DFT results

Calculations on N substituting for O (site 2 of 3) in ZrMoO5 (space group C2/c) (10% N) with GGA-PBEsol yield a calculated max. energy gap near EF of 1.709 eV and a calculated E_gap (HOMO-LUMO) of 0.728 eV. Calculations on a S_O center (site 3 of 7) in potassium dimolybdate (space group P-1) (sublattice concentration 1/28) with r2SCAN0 yield a calculated max. energy gap near EF of 4.540 eV and a calculated E_gap (HOMO-LUMO) of 4.540 eV. With HSE06 hybrid DFT, we obtain for a neutral V_Mn center in post-perovskite manganese metagermanate (30-atom supercell) (remark: not the ground state) a calculated max. energy gap near EF of 2.110 eV, a calculated E_gap (HOMO-LUMO) of 0.335 eV, a net magnetic moment of the simulation cell (spin only) of 23 Bohr magnetons and a maximum spin magnetic moment on a single atom of 4.549 Bohr magnetons. With DFT-LDA, we obtain for a Sb_Bi center (next to 6 Te) in GeBi4STe6 (space group P-3m1) (sublattice concentration 1/12) a calculated max. energy gap near EF of 0.413 eV and a calculated E_gap (HOMO-LUMO) of 0.413 eV. In the lab, undoped GeO2 (rutile, P42/mnm) shows a band gap of 4.68 eV. With HSE06 hybrid DFT, we obtain for a P_O center in α-PbO2-type germania (sublattice concentration 1/16) a calculated max. energy gap near EF of 1.685 eV and a calculated E_gap (HOMO-LUMO) of 0.000 eV. With HSE06 hybrid DFT, we obtain for a neutral Tl vacancy in NaLa2TlTe4 (space group P2/m) (32-atom cell) a calculated max. energy gap near EF of 1.700 eV and a calculated E_gap (HOMO-LUMO) of 0.000 eV. With BEEF-vdW, we obtain for NaBe4As3 (space group R-3m) a calculated max. energy gap near EF of 0.563 eV and a calculated E_gap (HOMO-LUMO) of 0.563 eV. With HSE06 hybrid DFT, we obtain for Zr substituting for Sc in Mg2ScTaO6 (space group R3) (1 in 4) a calculated max. energy gap near EF of 5.487 eV, a calculated E_gap (HOMO-LUMO) of 0.274 eV, a net magnetic moment of the simulation cell (spin only) of 1 Bohr magnetons and a maximum spin magnetic moment on a single atom of 0.196 Bohr magnetons. Experimentally, undoped AgGaS2 (I-42d) has a band gap of 2.56 eV. With GGA-PBEsol, we obtain for Pd substituting for Ag in chalcopyrite AgGaS2 (space group I-42d) (25% Pd) (remark: doubtful) a calculated max. energy gap near EF of 0.339 eV. Calculations on a neutral S_Se center in Na2Ga2O2SSe (space group Pm) (32-atom supercell) with M11 yield a calculated max. energy gap near EF of 8.042 eV and a calculated E_gap (HOMO-LUMO) of 8.042 eV. Calculations on a neutral Ca_I center (site 1 of 2) in Ca2HgI4 (space group R-3m) (28-atom supercell) with HSE06 hybrid DFT (remark: doubtful) yield a calculated max. energy gap near EF of 1.391 eV and a net magnetic moment of the simulation cell (spin only) of 1 Bohr magnetons. Calculations on a neutral V_In center (site 4 of 4) in In4Ga4S3Se5 (space group P3m1) (48-atom supercell) with HSE06+D3(BJ) yield a calculated max. energy gap near EF of 0.444 eV and a calculated E_gap (HOMO-LUMO) of 0.000 eV. Experimentally, BaSi2 (Pnma) has a band gap of 1.24 eV (diffuse reflectance). With HSE06 hybrid DFT, we obtain for cubic barium disilicide a calculated max. energy gap near EF of 0.422 eV and a calculated E_gap (HOMO-LUMO) of 0.422 eV. When undoped Na2MoO4 (Fd-3m) is measured, the optical gap is 4.57 eV (absorption edge from [F(R)hv]^2 plot, UV-Vis diffuse reflectance). Calculations on vanadium replacing molybdenum in sodium molybdate (space group Fddd) (sublattice concentration 1/4) with DSH yield a calculated max. energy gap near EF of 3.943 eV, a calculated E_gap (HOMO-LUMO) of 2.879 eV, a net magnetic moment of the simulation cell (spin only) of 1 Bohr magnetons and a maximum spin magnetic moment on a single atom of 0.351 Bohr magnetons. Calculations on ordered K2.5Li0.5Sb (space group R-3m) with HSE06 hybrid DFT yield a calculated max. energy gap near EF of 1.157 eV and a calculated E_gap (HOMO-LUMO) of 1.157 eV. With HSE06 hybrid DFT, we obtain for a neutral As vacancy (site 1 of 2) in Al7P5As2 (space group R3m) (56-atom cell) (remark: doubtful) a calculated max. energy gap near EF of 0.754 eV, a net magnetic moment of the simulation cell (spin only) of 0.500 Bohr magnetons and a maximum spin magnetic moment on a single atom of 0.051 Bohr magnetons.